{"formula": "LuWSe2Br3", "sg": "C2", "xc": "r2SCAN+rVV10", "computed Kane energy parameter of the lowest vertical band-to-band transition [eV]": 3.01}
{"formula": "La2ThIn", "sg": "P4/mmm", "xc": "GGA-PBEsol", "D_calc [g/cc]": 8.68, "total DOS at the Fermi energy [per eV per atom]": 1.43}
{"formula": "fluorite CaF2", "xc": "r²SCAN", "εs": 7.2, "lab value": "static permittivity = 6.8 (at 300 K, by the method of substitution, on single crystals)"}
{"formula": "YHfSb", "sg": "I4/mmm", "xc": "r²SCAN", "D_calc [g/cc]": 8.62, "energy above the lowest-energy combination of other phases [meV per atom]": 100, "cohesion energy [eV atom⁻¹]": 5.18, "total DOS at the Fermi energy [per eV per atom]": 0.86}
{"formula": "NiSi3P4", "sg": "P-43m", "xc": "r2SCAN, of the electrons alone, at long wavelengths", "birefringence Δn": 0.000, "index of refraction (n)": 4.108}
{"formula": "Tl3AgTe2", "sg": "P21/c", "xc": "r2SCAN, of the electrons alone, at long wavelengths", "birefringence Δn": 0.145, "index of refraction (n)": 3.963}
{"formula": "CdGaSbSe", "sg": "R3m", "case": "temperature: 300, grain: 50", "xc": "Boltzmann equation in r2SCAN+rVV10", "isotropic average of the lattice thermal conductivity tensor at room temperature (Boltzmann transport, r2SCAN meta-GGA) [W m-1 K-1]": 8.57, "lattice thermal conductivity at room temperature for a grain size of 50 nm (dispersion-corrected r2SCAN) [W m-1 K-1]": 3.4}
{"formula": "Hf2NbIn", "sg": "P4/mmm", "xc": "r2SCAN+rVV10", "magnetization M [Bohr magnetons per atom]": 0.00}